r2SCAN+rVV10 run on AgNbSeS in R-3m finished: mean atomic volume = 19.4 Å^3/atom
r2SCAN meta-GGA run on Pd3Pb2S2 in I213 finished: mean atomic volume = 21.1 Å^3/atom
r2SCAN meta-GGA run on CeRuC2 in Amm2 finished: mean atomic volume = 14.1 Å^3/atom
r2SCAN meta-GGA run on RbScMo2O8 in P-3m1 finished: mean atomic volume = 18.4 Å^3/atom
r2SCAN+rVV10 run on Ca2GeSbBr5 in P3m1 finished: mean atomic volume = 32.4 Å^3/atom
r2SCAN meta-GGA run on K2NaZn3P3 in P-6m2 finished: mean atomic volume = 23.0 Å^3/atom
HSE06+D3 run on Al2SnSb2 in Pnma finished: mean atomic volume = 29.3 Å^3/atom
r2SCAN+D4 run on scandium oxyiodide in C2/m finished: mean atomic volume = 22.5 Å^3/atom
DFT (PBEsol) run on B2 NiGa finished: mean atomic volume = 11.9 Å^3/atom; vs measured: volume 12.02 Å³/atom (diffraction)
r2SCAN meta-GGA run on BaGaSbO in Pmn21, no spin finished: mean atomic volume = 26.3 Å^3/atom
r2SCAN+rVV10 run on titanium(II) oxide in Pm-3m finished: mean atomic volume = 11.1 Å^3/atom; vs measured: TiO (Fm-3m): volume 9.89 Å³/atom (diffraction)
r2SCAN meta-GGA run on yttrium fluoride carbonate in P-6m2 finished: mean atomic volume = 14.9 Å^3/atom
r2SCAN meta-GGA run on Mo6Be2C7 in R3m finished: mean atomic volume = 9.6 Å^3/atom
HSE06+D3 run on SbPoI in P3m1 finished: mean atomic volume = 34.5 Å^3/atom
r2SCAN meta-GGA run on Dy2Tl5In in Amm2 finished: mean atomic volume = 26.1 Å^3/atom
r2SCAN meta-GGA run on SrCaZnO3 in Cmcm finished: mean atomic volume = 15.3 Å^3/atom
r2SCAN+rVV10 run on Na2LaPdBi4 in P4/nmm finished: mean atomic volume = 27.4 Å^3/atom
r2SCAN meta-GGA run on ordered Zr2.5Ti0.5Te in C2 finished: mean atomic volume = 22.3 Å^3/atom
r2SCAN meta-GGA run on HoCu3Cl6 in R3 finished: mean atomic volume = 24.0 Å^3/atom
r2SCAN meta-GGA run on Li3TmCuO4 in Pmm2 finished: mean atomic volume = 10.8 Å^3/atom
r2SCAN meta-GGA run on Mo4ReC5 in P-6m2 finished: mean atomic volume = 10.2 Å^3/atom
r2SCAN+rVV10 run on MgWP2 in P-6m2 finished: mean atomic volume = 16.3 Å^3/atom
DFT (PBE) run on BaAu3Ge in I4mm finished: mean atomic volume = 24.1 Å^3/atom
r2SCAN+rVV10 run on lead monosulfide in Pnma finished: mean atomic volume = 26.2 Å^3/atom; vs measured: PbS (Fm-3m): volume 26.06 Å³/atom (250 K, diffraction)